Au4Al intermetallic (space group Cmmm, No. 65), (010) surface plane, 19.5 Å film | optB86b-vdW | electron work function 5.21 eV
Tl2ZnSnSe4 (space group I-42m) | r²SCAN | cell parameter a 8.165 Å | c 6.653 Å
CaMg14Zr intermetallic (space group P-6m2, No. 187) | r²SCAN | electronic density of states near the Fermi level (within about 0.4 eV) 0.499 states/eV per atom
Mg3Y3IrAgCu (space group P3), neutral Ag-on-Mg antisite, 27-atom cell | rev-vdW-DF2 | electronic density of states near the Fermi level (within about 0.4 eV) 0.729 states/eV per atom
magnesium scandium tungsten oxide Mg2ScWO6 (space group R3, No. 146), Sr incorporated on the Mg sublattice (site 2 of 2), 1 in 8 | PET-OMAD-S (machine-learned potential) | substitution energy E_sub 0.15 eV
TiNb2Sb (space group P42/mmc), neutral Nb vacancy, 32-atom cell | r²SCAN | electronic density of states near the Fermi level (within about 0.4 eV) 0.962 states/eV per atom
orthorhombic lanthanum titanium trioxide, F incorporated on the O sublattice (5-fold site), 4.17% F | PBEsol+DMFT | maximum dynamically screened moment of a d shell in the paramagnetic state 0.510 μB | largest instantaneous d-electron local moment 1.389 μB
Ba2LaRuO6 (space group R-3) | HSE06 (remark: not the ground state) | calculated width of the largest electronic gap close to E_F 2.255 eV | calculated occupied-unoccupied gap 2.255 eV | maximum spin magnetic moment on a single atom 1.902 μB; vs experiment: Ba2LaRuO6 (P-1): ordered moment = 1.96 μB (powder, for Ru, neutron diffraction)